We ran GGA-PBEsol on SnCd4Se2Te3 in R-3m, rhombohedral (on the lattice of Pb4SnSe2Te3) and found that its theoretical VBM–CBM gap is 0.00 eV. When Sc2SSeTe in Pm, monoclinic is calculated with r2SCAN+D3(BJ), the theoretical VBM–CBM gap is 0.56 eV. We ran HISS+SOC on Hg3Ni6V2Ta in Cmmm, orthorhombic (on the lattice of TaV2Ni6Zn3) and found that its theoretical VBM–CBM gap is 0.00 eV. We ran r²SCAN on Al2Ga3Zr3 in Pmmm, orthorhombic and found that its theoretical VBM–CBM gap is 0.00 eV. When beta-manganese pyrovanadate (-0.8% biaxial strain in the (001) plane) is calculated with r2SCAN+SOC, the theoretical VBM–CBM gap is 1.25 eV. In experiments on unstrained Mn2V2O7 (beta, monoclinic thortveitite-like, C2/m), the band gap is 1.75 eV (powder, UV-vis diffuse reflectance). We ran HSE06 on Ag2BeGeS4 in I-4, tetragonal and found that its theoretical VBM–CBM gap is 2.76 eV. We ran HSE06 on Sn2Cd2STe3 in Pmmm, orthorhombic and found that its theoretical VBM–CBM gap is 0.00 eV. When Mg4STe3 in R3m, rhombohedral is calculated with LDA, the theoretical VBM–CBM gap is 1.78 eV.